DFT results

With DFT (PBE), we obtain for orthorhombic PdAuSn₈ (C222, orthorhombic) a V/N of 26 A^3/atom.

With rVV10, we obtain for SnZnO2 (P4mm) a V/N of 17 A^3/atom.

Calculations on tetragonal Ba₃SnTi₂O₉ (P4/mmm, tetragonal) with DFT (PBE) yield a V/N of 14 A^3/atom.

Calculations on hexagonal TaSiC₂ (P6₃mc, hexagonal) (+1.5% uniaxial strain along [1-100]) with MACE-MPA-0 (machine-learned potential) yield a V/N of 13 A^3/atom.

Calculations on K2Fe2Ta4O13 (C2/m) with PBE+U yield a V/N of 15 A^3/atom.

Calculations on tetragonal Ba₂TiTaO₆ (P4/mmm, tetragonal) (-0.5% biaxial strain in the (001) plane) with MACE-MPA-0 (machine-learned potential) yield a V/N of 14 A^3/atom.

With DFT (PBE), we obtain for orthorhombic InGa₂N₃ (Imm2, orthorhombic) a V/N of 13 A^3/atom.

Calculations on Pb5Ge2Si5 (P3m1) with DFT-LDA yield a V/N of 26 A^3/atom.

With DFT (PBEsol), we obtain for trigonal ordered Ge₀.₇₅Si₀.₂₅ (P3m1, trigonal) a V/N of 22 A^3/atom.

Calculations on monoclinic Ge₃Si₃C (Cm, monoclinic) (+1% uniaxial strain along [001]) with PET-MAD-S 1.6 (machine-learned potential) yield a V/N of 18 A^3/atom.

Calculations on rhombohedral TaSSe (R3m, rhombohedral) with optB88-vdW yield a V/N of 21 A^3/atom.

With WC, we obtain for cubic ordered Ga₀.₂₅Al₀.₇₅N (P-43m, cubic) (-1% biaxial strain in the (001) plane) a V/N of 11 A^3/atom.

Calculations on bcc titanium with DFT (PBEsol) yield a V/N of 16 A^3/atom. In the lab, Ti (Im-3m) shows a volume of 17.68 Å³/atom (298 K, diffraction).

With DFT (PBEsol), we obtain for orthorhombic ZrTaTi₂Si₄ (Pmmm, orthorhombic) a V/N of 15 A^3/atom.

With PBE+rVV10L, we obtain for ScCu2 (I4/mmm) a V/N of 15 A^3/atom.

Calculations on orthorhombic TaW₃Se₈ (Pmm2, orthorhombic) (+1.5% biaxial strain in the (010) plane) with PBE+D3(BJ) yield a V/N of 21 A^3/atom.

With DFT (PBE), we obtain for hexagonal lithium bromide (P6₃/mmc, hexagonal) (-1% biaxial strain in the (10-10) plane) a V/N of 21 A^3/atom. As measured, unstrained LiBr (Fm-3m) has a volume of 20.81 Å³/atom (diffraction).

With SevenNet-0 (machine-learned potential), we obtain for tetragonal MgCaZn₂O₄ (P-42m, tetragonal) a V/N of 14 A^3/atom.

Calculations on tetragonal Al₂GaAs₃ (I-4m2, tetragonal) with DFT (PBE) yield a V/N of 24 A^3/atom.

Calculations on trigonal Al₂NP (P3m1, trigonal) (+1% biaxial strain in the (0001) plane) with RPBE+D3 yield a V/N of 15 A^3/atom.

With r2SCAN+D3(BJ), we obtain for trigonal ordered Cd₀.₅Hg₀.₅Te (P3m1, trigonal) a V/N of 35 A^3/atom.

With PET-OMAD-S (machine-learned potential), we obtain for NaMgAs (P4/nmm) (at 2 GPa) a V/N of 22 A^3/atom. Experiment gives NaMgAs (P4/nmm) at ambient pressure a volume of 23.18 Å³/atom (diffraction).

Calculations on monoclinic Zn₂SO₄ (P2/c, monoclinic) (-1.5% biaxial strain in the (001) plane) with MACE-MPA-0+D3(BJ) (machine-learned potential) yield a V/N of 14 A^3/atom.

Calculations on rhombohedral cadmium metastannate with DFT (PBE) yield a V/N of 14 A^3/atom.